Compound; Space group; Case; Functional; V/N [A^3/atom]; experiment
Y4GePTe2; P2/m, monoclinic; -; hybrid DFT (HSE06); 26.5; -
CuRu3V2; P4/mmm, tetragonal; -; OFR2; 13.0; -
MgSr2TeO6; C2/m, monoclinic; -; DFT (PBEsol); 12.4; -
ZnNi4Sb; C2/m, monoclinic; -; DFT (PBEsol); 12.3; -
quartz-type GeO2; -; -; DFT (r2SCAN); 13.6; volume 13.53 Å³/atom (diffraction)
AlInSbBi; Pmm2, orthorhombic; -; DFT (LDA); 32.6; -
HfTiZr2O8; Imm2, orthorhombic; -; MACE-MPA-0 (machine-learned potential); 12.5; -
NbRh; P21/m; -; r2SCAN+SOC; 15.8; NbRh (P4/mmm): volume 15.38 Å³/atom (diffraction)
Al3Rh; Cmcm, orthorhombic; -; r2SCAN+rVV10; 14.4; -
Cd2HgSe2Te; P3m1; -; Stillinger-Weber (force field); 29.6; -
B5N4P; I-4, tetragonal; -; DFT (LDA); 6.8; -
WTiSi2; Pmn21, orthorhombic; -; SevenNet-0 (machine-learned potential); 14.4; -
wurtzite MgSe; P63mc; -0.75% biaxial strain in the (11-20) plane; PET-OMat-S (machine-learned potential); 26.8; -
PbSnBe2PAs3; P1, triclinic; -; hybrid DFT (HSE06); 22.0; -
MnSi2; I4/mcm, tetragonal; -; PET-OMat-S (machine-learned potential); 12.6; -
Y2Pt2Cd; C2/m; -; DFT (PBEsol); 21.1; -
HgZnS2; I-42d; at 4.5 GPa; Stillinger-Weber (force field); 21.2; -
Ta2PbO6; P4/mmm, tetragonal; -; DFT (PBEsol); 13.8; -
Al3CuNiPt; P3m1, trigonal; under uniaxial strain of +2.4% in the [1-100] direction; DFT (LDA); 12.8; -
TaNaCs2TeSe3; Cm, monoclinic; -; DFT (PBEsol); 35.8; -
Zn2Si2P2SbAs; P1, triclinic; -; DFT (r2SCAN); 21.4; -
SnZn2GePAs3; P1, triclinic; -; PBEsol+D3(BJ); 22.3; -
GaInAlBAs4; Pm, monoclinic; -; DFT (PBEsol); 21.5; -
Sc2SeTe; R-3m; -; DFT (LDA); 21.4; -